DFT (PBEsol) run on MnFe₂Si (Fm3̄m) finished: computed band gap = 0.00 eV
hybrid DFT (HSE06) run on Ba₁₀LaEu (I4/mmm) finished: computed band gap = 0.00 eV
revTPSS run on Mg5Y (Cmmm), +2.4% shear strain between [001] and [100] finished: computed band gap = 0.00 eV
hybrid DFT (HSE06) run on ordered Sc₀.₂₅Ga₀.₅Al₀.₂₅N (P2/m) finished: computed band gap = 2.61 eV
hybrid DFT (HSE06) run on PtNiCuAl₂ (Cm) finished: computed band gap = 0.00 eV
DFT (LDA) run on CsK₂F₃ (P3̄m1) finished: computed band gap = 5.49 eV
DFT (r2SCAN) run on ordered GaSb₀.₁₂₅P₀.₈₇₅ (F4̄3m) finished: computed band gap = 1.19 eV
HISS run on RuPd2NiGe2 (P-4m2) finished: computed band gap = 0.00 eV
hybrid DFT (HSE06) run on Zr₂RuIn (P4/mmm), P = 4 GPa finished: computed band gap = 0.00 eV
hybrid DFT (HSE06) run on CaTe (Pm3̄m) finished: computed band gap = 0.40 eV [experiment: CaTe (Fm-3m): optical gap 4.1 eV]
HSEsol run on AuCu₃ (P6₃/mmc) finished: computed band gap = 0.00 eV [experiment: AuCu3 (Fm-3m): band gap 0 eV (a metal, no gap)]
DFT (LDA) run on In₄NP₂As (P4̄m2) finished: computed band gap = 0.00 eV
M08-HX run on Al₃As₂Sb (Imm2), (010) plane strained biaxially by +4.5%, remaining dimensions unchanged finished: computed band gap = 3.66 eV
WC run on K₂ScInO₄ (P2/m) finished: computed band gap = 2.91 eV
DFT (PBEsol) run on Ag₂HgSnS₃Te (Cm) finished: computed band gap = 0.00 eV
DFT (r2SCAN) run on ZrPtSSe3 (Pm) finished: computed band gap = 0.44 eV